Computed values

## NbSiC2(11-20) slab (R3m), film thickness 6.4 Å
DFT (PBEsol) results
mean nearest-neighbor separation: 1.887 Å
slab thickness between the outermost nuclei: 4.835 Å
shortest nearest-neighbor distance: 1.802 Å

## In5As4Sb (Cm), neutral O(i) defect, supercell size: 30 atoms, reference: pure elements
WC results
remark: doubtful: it includes the strain energy of another functional's geometry
formation enthalpy: -0.67 eV

## alpha-PbO2-type germanium dioxide(100) slab, film thickness 8.7 Å
DFT (PBE) results
EA: 6.58 eV

## beta-NaFeO2-type zinc germanium nitride
DFT (PBEsol) results
remark: doubtful: it includes the strain energy of another functional's geometry
formation energy per atom: -0.29 eV per atom

## GaAl3As3Bi (R3m), (11-20) surface, 6.2 Å film
DFT (PBEsol) results
ionization energy: 4.78 eV

## WMoTe4 (Pmma), two-dimensional crystal, 2 monolayers
DFT (PBE) results
EA: 3.75 eV

## nickel disilicide(110) slab (Fm-3m), film thickness 3.8 Å
DFT-LDA results
remark: doubtful: it includes the strain energy of another functional's geometry
surface energy per unit area: 1.66 J m-2

## antifluorite lithium sulfide, Zn(Li) defect, 1/32 substitution
DFT (r2SCAN) results
total magnetic moment per cell: 1 Bohr magnetons
max. atomic spin moment m_s: 0.246 Bohr magnetons

## PtCuAl3 (P3m1)
SevenNet-0 (machine-learned potential) results
V/N: 15.7 Å3/atom

## Ni3Sn4(110) slab (C2/m), film thickness 7.6 Å
optB88-vdW results
work function Φ: 4.41 eV

## TaMoCN (P-6m2)
DFT (r2SCAN) results
calculated E_g: 0.00 eV

## 3C-aluminum nitride
DFT (r2SCAN) results
ε_s: 8.0
experiment: AlN (F-43m): static permittivity = 8.07 (film, from the ellipsometric dielectric function)

## platinum(001) slab, film thickness 7.9 Å
revPBE results
density of electronic states g(E) within roughly 0.2 eV on either side of the Fermi level: 1.824 states/eV per atom

## InAlO3(11-20) slab (R3c), film thickness 7.8 Å
DFT (PBE) results
ionization energy: 6.55 eV

## CdSiN2(11-20) slab (R3m), film thickness 7.8 Å
WC results
remark: doubtful: it includes the strain energy of another functional's geometry
surface energy per unit area: 0.64 J m-2

## InGaPAs (P3m1), Pb(In) defect, 1/9 substitution
PET-OMat-S+D3(BJ) (machine-learned potential) results
energy of substitution: 1.28 eV

## WMoO6 (P4cc), Ta substituting for Mo, 1 in 4
DFT (PBEsol) results
energy of substitution: -1.13 eV

## FePI (Pmn21), neutral Va(P) defect, supercell size: 24 atoms
DFT (PBEsol) results
average outward displacement of the defect's nearest neighbors: 0.191 Å
maximum host-atom displacement: 0.293 Å

## TiPt3 (Cmmm), Zr(Ti) defect, doped with 25% zirconium and biaxially strained by -0.5% in the (110) plane
DFT-LDA results
density of electronic states g(E) within roughly 0.4 eV on either side of the Fermi level: 0.458 states/eV per atom

## CrB-type CaSi (Cmcm), Ge substituting for Si, 1 in 16
PET-MAD-S 1.6 (machine-learned potential) results
energy of substitution: -0.29 eV

## potassium sodium niobate (R3)
RPBE results
V/N: 13.5 Å3/atom

## Zr2S2SeTe, neutral Va(S) defect (site 1 of 2) in a sheet, supercell size: 36 atoms
DFT (PBE) results
thickness t measured between outermost atomic centres: 3.556 Å
average outward displacement of the defect's nearest neighbors: 0.461 Å
maximum host-atom displacement: 0.470 Å

## SrCdZnAs2 (P3m1)
DFT (PBEsol) results
unit-cell edge length a: 4.320 Å
c-axis lattice parameter: 7.270 Å

## TaIrSi(010) slab (Pnma), film thickness 7.6 Å
optB88-vdW results
remark: doubtful: it includes the strain energy of another functional's geometry
surface energy per unit area: 2.96 J m-2

## GaAl6(100) slab (C2/m), film thickness 4.7 Å
MACE-MPA-0 (machine-learned potential) results
surface energy per unit area: 0.82 J m-2

## ZrTa2C3(10-10) slab (P-3m1), film thickness 5.5 Å
DFT (PBEsol) results
surface energy per unit area: 4.01 J m-2

## yttrium oxytelluride(100) slab (I4/mmm), film thickness 5.8 Å
DFT (r2SCAN) results
work function Φ: 3.41 eV

## SiSSe (P3m1), two-dimensional crystal, layer count 1
optB86b-vdW results
remark: doubtful
ionization energy: 5.77 eV

## AlCu(11-20) slab (P-6m2), film thickness 6.9 Å
EAM (force field) results
surface energy per unit area: 1.43 J m-2

## rock-salt ZrC (Fm-3m), (001) surface, 14.1 Å film
optB88-vdW results
remark: doubtful: it includes the strain energy of another functional's geometry
surface energy per unit area: 1.87 J m-2
experiment: ZrC (Fm-3m): mean surface energy = 0.9 J/m²

## PbAl2SnO6 (R3), neutral Va(Al) defect (site 2 of 2), supercell size: 40 atoms, reference: pure elements
SevenNet-0 (machine-learned potential) results
formation enthalpy: 6.72 eV

## Mg2Hg (Pnma), Al(Hg) defect, 1/8 substitution
DFT (PBEsol) results
unit-cell edge length a: 6.068 Å
lattice parameter b: 4.640 Å
c-axis lattice parameter: 8.817 Å
mean dopant–neighbour distance over the 10 closest atoms: 2.989 Å
relative change in volume per atom: 0.041 %